Computed values

Q: What does DFT (r2SCAN) give for LiGa3 (Pm-3m) (in the unit cell of LuGa3) (remark: doubtful)?
A: The avg. Fermi velocity vF is 12.18 10⁵ m/s.

Task: estimate the DFT (PBE) result for CsMoO3 (Pm-3m).
Answer: atomic volume 13.6 Å³ per atom

Task: estimate the DFT (PBE) result for La2Pt2O7 (Fd-3m).
Answer: atomic volume 13.6 Å³ per atom

Task: estimate the GFN1-xTB (tight binding) result for WMo3S8 (Pmm2) (biaxially strained by -1% in the (010) plane) (remark: doubtful: it relaxed to a cell whose proportions differ from the given one's by over 8%).
Answer: atomic volume 17.3 Å³ per atom

Task: estimate the DFT (PBEsol) result for AgPb3 (I4/mmm).
Answer: electronic DOS in a window of about ±0.2 eV centered on the Fermi energy 0.420 states/eV per atom and avg. Fermi velocity vF 9.978 10⁵ m/s

Q: What does DFT (PBEsol) give for K3NbO8 (I-42m) (biaxially strained by -1% in the (110) plane)?
A: The calculated electronic band gap is 2.80 eV.

Task: estimate the DFT (PBEsol) result for PbFe2SnO6 (R3) (sheared by +4.5% between the [1-100] and [11-20] axes).
Answer: largest atomic spin magnetic moment 3.736 μB

Task: estimate the DFT (r2SCAN) result for CoHg3O4 (Cm).
Answer: electronic DOS in a window of about ±0.4 eV centered on the Fermi energy 0.292 states/eV per atom and largest atomic spin magnetic moment 2.296 μB

Q: What does Tersoff (force field) give for wurtzite gallium arsenide (P63mc) (biaxially strained by +2% in the (10-10) plane)?
A: The atomic volume is 23.2 Å³ per atom.
In experiments on unstrained GaAs (F-43m), the volume is 22.59 Å³/atom (diffraction).

Task: estimate the PBE+D3(BJ) result for Ag2CuBr3 (P-3m1) (remark: doubtful: the cell is unstable against strain in DFT).
Answer: C44 17.17 GPa, Poisson's ratio (Voigt–Reuss–Hill average) 0.430, polycrystalline longitudinal elastic wave velocity vl 3.031 km/s, transverse elastic wave velocity in the polycrystal 1.060 km/s and Debye temperature from elastic constants 128.0 K

Task: estimate the PET-MAD-S 1.6 (machine-learned potential) result for HfZrC2 (P4/mmm) (in the unit cell of HfTiC2).
Answer: Hill-averaged shear modulus GH 212.8 GPa, modulus of elasticity (Hill average) 525.4 GPa, C11 589.1 GPa, C12 264.1 GPa, C13 129.8 GPa and C33 741.5 GPa

Q: What does PET-OMat-S (machine-learned potential) give for zincblende cadmium selenide (biaxially strained by +1.5% in the (111) plane)?
A: The atomic volume is 30.4 Å³ per atom.
As measured, unstrained CdSe (P63mc) has a volume of 28.05 Å³/atom (diffraction).

Q: What does DFT (PBE) give for Sn3PtS8 (R-3m) (remark: doubtful)?
A: The static k value is 13.2.

Q: What does AM05 give for CaZn2Pb2 (P4/nmm) (in the unit cell of CaZn2Ge2)?
A: The calculated electronic band gap is 0.00 eV.

Q: What does DFT (PBEsol) give for spinel zinc ferrite (FM ordering)?
A: The a is 8.319 angstrom, the density is 5.563 g/cm^3 and the mean NN distance is 1.966 angstrom.
When ZnFe2O4 (franklinite, Fd-3m) is measured, the density is 5.21 g/cm³. When ZnFe2O4 (spinel, Fd-3m) is measured, a = 8.4 Å (293 K).

Q: What does rev-vdW-DF2 give for AgMoP2Se6 (C2)?
A: The net magnetization is 0.30 μ_B/atom.